DFT results

With HSE06@PBE, we obtain for In5GaP6 in P3m1 (+1% biaxial strain in the (0001) plane) a calculated minimum vertical band gap of 1.071 eV.
Calculations on Be2SnPbAs4 in I-4 (at 3 GPa) with r2SCAN yield a calculated minimum vertical band gap of 0.449 eV.
Calculations on Sn2As2Te5 in P-3m1 (-1.5% biaxial strain in the (0001) plane, other dimensions held) with r²SCANh (remark: doubtful) yield a calculated minimum vertical band gap of 0.449 eV.
Calculations on C8H7ClO2Ru in P-1 (at 2 GPa) with PBEsol0 yield a calculated minimum vertical band gap of 4.729 eV.
Calculations on C5H12N2S in P21/c (at 1 GPa) with GW (G₀W₀@PBEsol) yield a calculated minimum vertical band gap of 6.406 eV.
With CAM-B3LYP+SOC, we obtain for C4Br2F6Te in C2/c (at 6 GPa) a calculated minimum vertical band gap of 5.973 eV.
With evGW@r²SCAN, we obtain for trirutile Li2TiF6 (at 9 GPa) (remark: doubtful: differences from other cells or methods may come from unequal k-meshes, smearings or other settings) a calculated minimum vertical band gap of 11.13 eV.
Calculations on In6AlPSb6 in Imm2 with HISS yield a calculated minimum vertical band gap of 0.593 eV.
With mBEEF, we obtain for Sr4Ca2SnGeS8 in C2/m a calculated minimum vertical band gap of 2.331 eV.
Calculations on C4H7BrINS2 in Cc (at 6 GPa) with DSH yield a calculated minimum vertical band gap of 4.177 eV.
With LC-ωPBE, we obtain for Te2I in C2/m (+6.75% shear strain between [001] and [010]) a calculated minimum vertical band gap of 5.580 eV.
Experiment gives TaNO (C2/m) a smallest direct gap of 2.59 eV (powder, optical). Calculations on TaNO in C2/m with r2SCAN yield a calculated minimum vertical band gap of 2.853 eV.
When Kr (Fm-3m) at ambient pressure is measured, the band gap is 11.59 eV. Calculations on Kr in Im-3m (at 3 GPa) with rVV10 yield a calculated minimum vertical band gap of 7.018 eV.
Calculations on Cs2RbKCd4P4 in C2/m (-2% biaxial strain in the (010) plane) with MS0 yield a calculated minimum vertical band gap of 0.677 eV.
Calculations on C12H12Cl4N2Pd in P-1 with r²SCAN+rVV10 yield a calculated minimum vertical band gap of 1.392 eV.
With TPSS, we obtain for Zn4TaNbO9 in P3c1 a calculated minimum vertical band gap of 2.951 eV.
Calculations on SrCuInS3 in Cmcm (-1.5% uniaxial strain along [001], other dimensions held) with r2SCAN yield a calculated minimum vertical band gap of 0.871 eV.
With PBEsol, we obtain for SbAlO3 in R3m a calculated minimum vertical band gap of 2.930 eV.
Calculations on Sc6WO12 in R-3 (+2% uniaxial strain along [1-100], other dimensions held) with HSE06 yield a calculated minimum vertical band gap of 4.809 eV, a strain energy of 3.431 meV/atom and an axial stress under uniaxial loading (tensile positive) of 5.210 GPa.
With r2SCAN, we obtain for Hf3ZrO8 in P-4m2 a calculated minimum vertical band gap of 4.955 eV.
With PBEsol, we obtain for ScGa2Al4P7 in Imm2 a calculated minimum vertical band gap of 1.293 eV.
With r²SCAN0, we obtain for Cd3ZnS3Te in P3m1 (at 2 GPa) a calculated minimum vertical band gap of 1.592 eV.
Calculations on ZnWO4 in P2/c (+2% uniaxial strain along [001], other dimensions held) with r2SCAN yield a calculated minimum vertical band gap of 3.261 eV.
With LDA, we obtain for CH7N7O4 in Pc a calculated minimum vertical band gap of 2.336 eV.
With CAM-B3LYP, we obtain for Pd3ZnO6 in Cmmm (-1.5% uniaxial strain along [010]) a calculated minimum vertical band gap of 4.069 eV and a median optical transition energy of 7.072 eV.
With vdW-DF-cx, we obtain for NaAlZr2O6 in Pmm2 a calculated minimum vertical band gap of 2.344 eV.
With PBEsol, we obtain for Ba2ZrO2Se2 in I4/mmm a calculated minimum vertical band gap of 1.440 eV.
Calculations on SrCaSnPbTe4 in P2/m with HSE06 yield a calculated minimum vertical band gap of 1.743 eV and a direction-averaged hole mass m_h (harmonic mean) of 0.307 m0.
Calculations on MgCdBe2Se4 in P3m1 with r²SCAN+D3(BJ) yield a calculated minimum vertical band gap of 2.122 eV.
Experiment gives unstrained WSe2 (P63/mmc) a smallest direct gap of 1.62 eV (300 K, piezoreflectance). Calculations on WSe2 in P-6m2 (-3% biaxial strain in the (0001) plane) with DD-RSH-CAM yield a calculated minimum vertical band gap of 2.413 eV.
Calculations on Ca2SnSiP4 in I-4 with SCAN0 yield a calculated minimum vertical band gap of 3.373 eV.
Calculations on FrRb2Ag3Sb2 in R-3m with DD-PBE0 yield a calculated minimum vertical band gap of 1.823 eV.